compound	symmetry	theory	result	expt.
MnBaAs2	Cmcm, orthorhombic	r²SCAN	net spin moment 0.00 μB per atom	-
AlSb	F-43m	r²SCAN	atomic volume 29.5 Å3/atom	volume 28.86 Å³/atom (diffraction)
AgKS	P4/nmm, tetragonal	r²SCAN+rVV10	mass density 4.30 g cm⁻³; E_compound − E_competing phases 10 meV atom⁻¹; cohesive energy per atom 3.16 eV per atom	-
K2Ge4Se4S5	P1, triclinic	r²SCAN	atomic volume 27.1 Å3/atom	-
CoVO4	P2/c	r²SCAN+U+rVV10	atomic volume 8.9 Å3/atom	-
PdCs2P2	Cmcm, orthorhombic	PBE	atomic volume 33.1 Å3/atom	-
Zr3Ti2GaAl3	P63/mcm	r²SCAN	mass density 5.15 g cm⁻³; E_compound − E_competing phases 64 meV atom⁻¹; cohesive energy per atom 4.91 eV per atom; total DOS at the Fermi energy 0.80 per eV per atom	-
BaSO4	P-1, triclinic	DD-r²SCANH with spin-orbit coupling	calculated band-gap energy 9.93 eV	-